First-principles data

PBEsol+D3(BJ) run on CuIn3P2S2 in P-4m2, tetragonal (remark: doubtful: the gap is so narrow that the bands may be crossed or inverted) finished: computed band gap = 0.1 eV
r2SCAN meta-GGA run on SrCaO4 in P2/c, monoclinic (remark: without LO-TO splitting) finished: maximum zone-center phonon frequency (no LO-TO splitting) = 888 cm-1
PET-OMat-S (machine-learned potential) run on Cd2TlPN4 in Pmn21, orthorhombic finished: polycrystalline shear modulus in the Voigt-Reuss-Hill approximation = 51.70 GPa, isotropic Young's modulus in the Voigt–Reuss–Hill (VRH) scheme = 135.0 GPa, VRH Poisson's ratio = 0.306, longitudinal sound speed in the polycrystalline material = 4.979 km/s, polycrystalline shear wave velocity = 2.633 km/s, Debye temperature from elastic constants = 360.4 K
MACE-MPA-0 (machine-learned potential) run on B19 TiPt in Pmma, orthorhombic, ε_biax = -2% in the (001) plane (remark: without LO-TO splitting) finished: maximum zone-center phonon frequency (no LO-TO splitting) = 243 cm-1
HSE06 hybrid DFT run on WPd3Cu2 in P4/mmm, tetragonal finished: computed band gap = 0.0 eV
HSE06 hybrid DFT run on ZrRuFeSi in F-43m, cubic (remark: without LO-TO splitting) finished: maximum zone-center phonon frequency (no LO-TO splitting) = 282 cm-1
optB88-vdW run on HfTiGe2 in R-3m, rhombohedral finished: enthalpy of formation = -0.5 eV per atom
HSE06+D3(BJ) run on 1T-tantalum ditelluride in P-3m1, trigonal finished: computed band gap = 0.0 eV; vs experiment: TaTe2 (C2/m): band gap = 0 eV (metallic, no gap)
r2SCAN meta-GGA run on YMoO4 in C2/c (remark: doubtful: two programs disagree under PBEsol) finished: largest single-site spin moment (m_max) = 0.554 Bohr magnetons
DD-RSH-CAM run on indium tantalate (InTaO4) in Cmmm, orthorhombic, +2% [100] uniaxial strain, lateral dimensions fixed finished: computed band gap = 4.9 eV
SevenNet-0 (machine-learned potential) run on TaPd in P4/nmm, tetragonal, [100] axis strained uniaxially by -1.6% finished: volume = 17 Å³/atom
MS-B86bl run on SrGe2Se3 in P-3m1, trigonal finished: volume = 25 Å³/atom
HSE06 hybrid DFT run on Zr3Nb3N4 in R32, rhombohedral (remark: without LO-TO splitting) finished: maximum zone-center phonon frequency (no LO-TO splitting) = 616 cm-1
r2SCAN+rVV10 run on mercuric chloride (HgCl2) in P3m1, trigonal finished: enthalpy of formation = -0.8 eV per atom; vs experiment: HgCl2 (Pnma): formation enthalpy = -226 kJ/mol
DFT (PBEsol) run on palladium silicide (Pd2Si) in P4/nmm, tetragonal finished: single-crystal elastic constant C33 = 358.1 GPa, single-crystal elastic constant C44 = 51.23 GPa, orientationally averaged unscreened plasma frequency = 3.390 eV, basal-plane Drude plasma energy ħω_p = 3.486 eV, c-axis Drude plasma frequency = 3.188 eV, direction-averaged ρλ = 30.37 10⁻¹⁶ Ω m²; vs experiment: Pd2Si (P-62m): plasma energy = 2.8 eV (Drude fit to optical constants)
DFT (PBEsol) run on Zn2Al3InO8 in R-3m, rhombohedral finished: volume = 10 Å³/atom
SCAN run on Ba2Al2Se5 in P-3m1 (remark: doubtful) finished: directional harmonic mean hole mass ⟨1/m_h*⟩⁻¹ = 0.805 mₑ
DFT-LDA run on MoNb2N3 in P63/mmc, hexagonal finished: volume = 10 Å³/atom
r2SCAN meta-GGA run on NaK2I3 in P-3m1, trigonal finished: volumetric mass density = 3.272 g cm⁻³, avg. NN distance r_NN = 3.408 Å, unit-cell parameter a = 4.846 Å, unit-cell parameter c = 12.03 Å, avg. NN distance at the Na site (6 neighbors) = 3.305 Å
DFT (PBEsol) run on Ti4Zn3Hg in I4/mmm, tetragonal finished: mean density of states in a window of roughly ±0.2 eV centred on E_F = 1.111 states/eV per atom, spin polarization near the Fermi level = -12.23 %, polycrystalline shear modulus in the Voigt-Reuss-Hill approximation = 40.33 GPa, isotropic Young's modulus in the Voigt–Reuss–Hill (VRH) scheme = 108.8 GPa, single-crystal elastic constant C11 = 128.9 GPa, single-crystal elastic constant C12 = 114.4 GPa
DFT-LDA run on BeGeN2 in I-42d, +1.6% biaxial strain in the (100) plane, other dimensions held finished: energy relative to the unstrained structure = 6.733 meV atom⁻¹, ⟨σ_∥⟩ (tension positive) = 7.380 GPa
EV93 run on cesium selenide (Cs2Se) in Fdd2, orthorhombic finished: one-third of the trace of the high-frequency dielectric tensor = 3.574, static refractive index n(0) averaged over directions = 1.891
SCAN run on Ga5Al3TeSe7 in P3m1, trigonal, (0001)-plane biaxial strain: -2.25%, cell clamped out of plane finished: computed minimum direct energy gap = 0.894 eV
vdW-DF3-opt1 run on Nb2Pb in I4/mmm, tetragonal finished: volume = 20 Å³/atom